Calculated properties

When SO2 (space group Aea2) is calculated with HSE06+D3, the calculated band gap is 4.54 eV.
We ran BEEF-vdW on Cl<sub>4</sub>Sb<sub>4</sub>Se<sub>3</sub>Te (space group P3m1) (ε<sub>biax</sub> = -2.4% in the (0001) plane, all other strains zero) and found that its strain-induced change in total energy is 6.088 meV/atom and its avg. in-plane stress (+ = tension) is -1.331 GPa.
We ran HSE on FeAlO4 (space group I41md) and found that its net magnetic moment μ is 0.00 μB/atom.
When C2H6N4Se2 (space group P21/c) is calculated with DD-RSH-CAM, the calculated smallest direct gap is 3.176 eV.
We ran PBEsol+D3(BJ)-ATM on VZnGa (space group P63/mmc) (at 3 GPa) and found that its calculated band gap is 0.00 eV.
We ran DD-PBE0 on hexagonal gallium(II) sulfide (at p = 2 GPa) and found that its calculated smallest direct gap is 2.677 eV. As measured, GaS (P63/mmc) at ambient pressure has a smallest direct gap of 2.79 eV (powder, diffuse reflectance).
When CrH<sub>6</sub>K<sub>2</sub>Li (space group P-3m1) is calculated with MACE-MPA-0 (machine-learned potential), the elastic stiffness constant C<sub>44</sub> is 1.91 GPa, the ν (Hill average) is 0.272, the aggregate compressional wave velocity V<sub>P</sub> is 3.950 km/s, the aggregate shear-wave velocity V<sub>S</sub> is 2.209 km/s and the Debye temperature Θ<sub>D</sub> from the average sound velocity is 303.7 K.
We ran GGA-PBEsol on AuCd<sub>2</sub>Co<sub>2</sub>RhTa<sub>2</sub> (space group P-4m2) (ε<sub>biax</sub> = +2% in the (110) plane) and found that its mean density of states in a window of roughly ±0.4 eV centred on E<sub>F</sub> is 0.639 states/eV per atom, its spin polarization around the Fermi energy is 1.10 %, its maximum local spin moment is 1.023 μB, its strain-induced change in total energy is 11.85 meV/atom and its avg. in-plane stress (+ = tension) is 6.309 GPa.
When Co<sub>7</sub>W (space group Fm-3m) is calculated with EAM (force field), the V/N is 11.9 Å^3/atom.
When AgMgScSe<sub>3</sub> (space group Cm) is calculated with rSCAN (remark: doubtful: it includes the strain energy of another functional's geometry), the E<sub>f</sub> is -1.24 eV atom⁻¹.
When Lu2BiO2 (space group I4/mmm) (at 4 GPa) is calculated with r²SCAN, the mean density of states in a window of roughly ±0.2 eV centred on E<sub>F</sub> is 0.106 states/eV per atom.
We ran r²SCAN on Cs2Li2RhO4 (space group Immm) (+3% biaxial strain in the (001) plane) and found that its a-axis lattice constant is 3.620 Å, its length of lattice vector b is 6.427 Å, its lattice parameter c is 13.09 Å, its density is 4.869 g/cm^3, its average nearest-neighbor distance is 2.183 Å and its minimum first-shell distance around Cs is 3.119 Å.